According to PBE+D2, Sr₃Fe₂O₅Br₂ in I4/mmm, No. 139 has a total magnetic moment per atom of 0.67 Bohr magnetons per atom.
At the PBE+U level, Li₆NiV₂F₁₈ in C2/m, No. 12 shows a total magnetic moment per atom of 0.07 Bohr magnetons per atom.
At the LDA level, CrTi₃MoN₅ in I4mm, No. 107 (remark: not the ground state) shows a total magnetic moment per atom of 0.21 Bohr magnetons per atom.
At the r2SCAN level, Mn₃Ga in Pm, No. 6 shows a total magnetic moment per atom of 0.00 Bohr magnetons per atom. Experiment gives Mn3Ga (tetragonal D0_22, I4/mmm) a saturation moment per atom of 0.25 μB (approximate value).
At the LDA level, NiFe in C2/m, No. 12 (+1.5% (100) biaxial strain) shows a total magnetic moment per atom of 1.63 Bohr magnetons per atom. Measurements on unstrained Fe0.5Ni0.5 (alloy, Fm-3m) find a saturation moment per atom of 1.65 μB (magnetisation).
At the optB88-vdW level, Sn₂VSe₃Te₃ in P3m1, No. 156 shows a total magnetic moment per atom of 0.15 Bohr magnetons per atom.
At the LDA (VWN) level, Fe₂PtPd₅ in P4/mmm, No. 123 shows a total magnetic moment per atom of 1.05 Bohr magnetons per atom.
At the LDA level, Th2Zn17-type Th₂Co₁₇ shows a total magnetic moment per atom of 1.16 Bohr magnetons per atom. Measurements on Th2Co17 (R-3m) find a saturation moment per atom of 1.27 μB (Th2Zn17 type, 0 K).
According to r2SCAN, MgFeO2 in Pmmm has a total magnetic moment per atom of 0.00 Bohr magnetons per atom.
At the PBEsol level, Pb3SnRu2O9 in P4/mmm shows a total magnetic moment per atom of 0.25 Bohr magnetons per atom.
At the RPBE level, LaMnZn₂ in P4/mmm, No. 123 shows a total magnetic moment per atom of 0.82 Bohr magnetons per atom.
According to optB88-vdW, ZrNbCrN₃ in Imm2, No. 44 has a total magnetic moment per atom of 0.35 Bohr magnetons per atom.
According to PBEsol, VMnFe₄ in P-6m2, No. 187 (+1.5% (0001) biaxial strain) (remark: doubtful) has a total magnetic moment per atom of 1.14 Bohr magnetons per atom.
At the AM05 level, Sr₂HfFeO₆ in Fm-3m, No. 225 (-0.8% (001) biaxial strain) shows a total magnetic moment per atom of 0.20 Bohr magnetons per atom.
At the PBE+U level, Eu₂Ag₈As in Amm2, No. 38 shows a total magnetic moment per atom of 1.29 Bohr magnetons per atom.
At the rSCAN level, Mn₂SeSO₈ in Amm2, No. 38 (in the ferromagnetic phase) shows a total magnetic moment per atom of 0.83 Bohr magnetons per atom.
According to WC, MnGeS₂ in C2/m, No. 12 (-1.5% (001) biaxial strain) has a total magnetic moment per atom of 0.00 Bohr magnetons per atom.
At the WC level, WTaCo₆ in P-6m2, No. 187 shows a total magnetic moment per atom of 0.00 Bohr magnetons per atom.
According to vdW-DF2, Sr₃CuFe₂O₆ in P4/mmm, No. 123 has a total magnetic moment per atom of 0.52 Bohr magnetons per atom.
According to WC, CoCu in P-6m2 has a total magnetic moment per atom of 0.77 Bohr magnetons per atom.
According to PBEsol, PtFe in Pm-3m, No. 221 (remark: not the ground state) has a total magnetic moment per atom of 1.70 Bohr magnetons per atom. In experiments on PtFe (L1_0, P4/mmm), the saturation moment per atom is 1.7 μB (approximate value, magnetometry).
According to r2SCAN, BaEu₃O₄ in Pm-3m, No. 221 has a total magnetic moment per atom of 2.62 Bohr magnetons per atom.
At the PBEsol level, MnHg₂Ga₂ in Fmmm, No. 69 (-3.6% (001) biaxial strain) (remark: not the ground state) shows a total magnetic moment per atom of 0.20 Bohr magnetons per atom.
According to r2SCAN, PtNi in P-6m2, No. 187 has a total magnetic moment per atom of 0.58 Bohr magnetons per atom. In the lab, PtNi (disordered, Fm-3m) shows a saturation moment per atom of 0.25 μB (disordered, vibrating sample magnetometer).
At the PBEsol level, NdSb in I4/mmm (+4.5% shear strain between [100] and [001]) shows a total magnetic moment per atom of 0.00 Bohr magnetons per atom. When unstrained NdSb (Fm-3m) is measured, the saturation moment per atom is 1.405 μB (single crystal, in a saturating field, 1.8 K, high-field magnetization).
According to r2SCAN, NaNiSn₃O₈ in Cm, No. 8 has a total magnetic moment per atom of 0.08 Bohr magnetons per atom.
At the BLYP level, MnCoS in P-43m, No. 215 shows a total magnetic moment per atom of 1.17 Bohr magnetons per atom.
At the r2SCAN level, KCo₄BiO₇ in Cmc2₁, No. 36 shows a total magnetic moment per atom of 0.00 Bohr magnetons per atom.
According to PBEsol, vanadium dioxide(R) (-2% (001) biaxial strain) has a total magnetic moment per atom of 0.33 Bohr magnetons per atom.
At the MS2 level, L10 MnPd in P4/mmm shows a total magnetic moment per atom of 0.00 Bohr magnetons per atom.
According to r2SCAN, La₄AgFeO₈ in Cmmm, No. 65 has a total magnetic moment per atom of 0.00 Bohr magnetons per atom.
According to PBEsol, NbMoCo₆ in P-6m2, No. 187 has a total magnetic moment per atom of 0.14 Bohr magnetons per atom.